Calculated properties

Formula & Symmetry & Case & Method & Remark & Calculated band gap [eV] & experiment \\
\hline
LaPb$_3$Se$_4$ & Cmmm, No. 65 & - & r²SCAN & - & 0.00 & - \\
ordered Si$_{0.125}$Ge$_{0.875}$ & P$\bar{4}$m2, No. 115 & P = 6 GPa & rSCAN & - & 0.57 & - \\
CsCl-type RhIn & Pm-3m & +0.5% biaxial strain in the (110) plane & PBEsol+DMFT & - & 0.00 & - \\
Pt$_2$VLi & P4/mmm, No. 123 & - & HSE & - & 0.00 & - \\
TiAl$_2$MnO$_6$ & R3, No. 146 & -0.5% equibiaxial strain in (0001) & HSE & not the ground state & 3.38 & - \\
PdS2O5 & C2/c & +1.2% biaxial strain in the (010) plane & HSE & - & 2.44 & - \\
ordered Zn$_{0.5}$Cd$_{0.5}$Te & P$\bar{4}$m2, No. 115 & uniaxially strained by +3% along [110], zero transverse strain & r2SCAN-L & - & 1.07 & - \\
D022 Al$_3$Nb & - & +2% equibiaxial strain in (110) & GGA-PBEsol & - & 0.00 & unstrained Al3Nb (tI8 (Al3Ti type), I4/mmm): band gap 0 eV (a metal, no gap) \\
ordered Hf$_{0.5}$Zr$_{0.5}$Se$_5$ & Amm2, No. 38 & - & rVV10 & - & 0.00 & - \\
ordered W$_{0.5}$Mo$_{0.5}$ & Cmm2, No. 35 & +3% equibiaxial strain in (001) & GGA-PBEsol & - & 0.00 & - \\
ReW$_2$SSe$_5$ & Cm, No. 8 & +3% equibiaxial strain in (001) & mBEEF & - & 0.00 & - \\
YTaN2O & P4mm & at 10 GPa & WC & - & 0.77 & YTaN2O (alloy, Pnma) at ambient pressure: band gap 2.1 eV (diffuse reflectance) \\
stannite CdCu$_2$SiTe$_4$ & I$\bar{4}$2m, No. 121 & - & GGA-PBEsol & - & 0.38 & - \\
AlB$_2$N$_2$As & Imm2, No. 44 & - & mTASK & - & 0.00 & - \\
AlLaF$_6$ & Fm$\bar{3}$m, No. 225 & -2% [110] uniaxial strain & DFT-LDA & - & 6.50 & - \\
ScYN$_2$ & R$\bar{3}$m, No. 166 & - & HSE & - & 0.97 & - \\
V2AlC & R-3m & - & EV93 & - & 0.00 & V2AlC (MAX phase, P63/mmc): band gap 0 eV (a metal, no gap) \\
TiSnPb$_2$O$_6$ & Fm$\bar{3}$m, No. 225 & - & HSEsol & - & 3.68 & - \\
InNi$_2$ & Cmcm, No. 63 & -1.5% [100] uniaxial strain & PBEsol+DMFT & - & 0.00 & - \\
InHgPdPt & Pmmm, No. 47 & P = 8 GPa & GGA-PBEsol & - & 0.00 & - \\
Ga$_3$AlSb$_2$As$_2$ & R3m, No. 160 & - & ωB97X & - & 4.93 & - \\
AlGa$_4$In$_3$As$_8$ & Pm, No. 6 & +2% equibiaxial strain in (010) & CAM-B3LYP & - & 2.67 & - \\
Au$_2$Nb & P6/mmm, No. 191 & -3% equibiaxial strain in (11$\bar{2}$0) & HSE & - & 0.00 & - \\
Al3B3N3SbP2 & P31m & +0.75% biaxial strain in the (0001) plane & DD-r2SCANH & - & 1.43 & - \\
As$_4$Se$_5$ & P2$_1$/m, No. 11 & using the As$_4$S$_5$ cell parameters & GW (G0W0 from r2SCAN) & - & 2.03 & - \\
SnPdSc & P$\bar{6}$2m, No. 189 & -1% [0001] uniaxial strain & r²SCAN & - & 0.00 & - \\
CdS & P3m1, No. 156 & - & GW (G0W0 from r2SCAN) & - & 2.15 & CdS (P63mc): band gap 2.4 eV (295 K) \\
ZnMnSi & P4/nmm & - & PBEsol+DMFT & not the ground state & 0.00 & - \\
GaSn & P-6m2 & - & GGA-PBEsol & - & 0.00 & - \\
MgPbAsO$_4$F & C2/c, No. 15 & - & mTASK & - & 5.36 & - \\
Pt$_3$SeS$_5$ & R3, No. 146 & - & M06-SX & - & 1.20 & - \\
AlLaB$_2$O$_6$ & R$\bar{3}$, No. 148 & - & r²SCAN & - & 5.32 & - \\